Calculated properties

antifluorite Rb₂S, -3% biaxial strain in the (001) plane | r2SCAN | cell volume per atom 37.7 Å³/atom; vs expt.: unstrained Rb2S (Fm-3m): volume 37.31 Å³/atom (diffraction)